Simulation summary

Formula	Space group	Case	expt.	Theory	Average volume per atom [Å³ per atom]
Sr3SbBr3	Pm-3m	-	-	WC	36.6
Ag1 Mg2 Y1	F-43m, No. 216	-	-	rev-vdW-DF2	22.5
Li2YBiTe4	P2/m	-	-	hybrid DFT (HSE06)	29.0
Ag1 Au1 Sn1	F-43m, No. 216	-	-	PET-MAD-S 1.6 (machine-learned potential)	22.2
montroydite (HgO)	Pnma, No. 62	-	volume 16.07 Å³/atom (diffraction)	DFT (LDA)	15.4
Au1 Ba1 Cu1 Ge2	I-4m2, No. 119	-	-	PET-OMat-S (machine-learned potential)	22.1
Ru1 Ta2 W2	C2/m, No. 12	-	-	HSE03+SOC	16.1
Al1 In2 N4 Sc1	R-3m, No. 166	ε_biax = +1.2% in the (0001) plane	-	vdW-DF-cx	11.6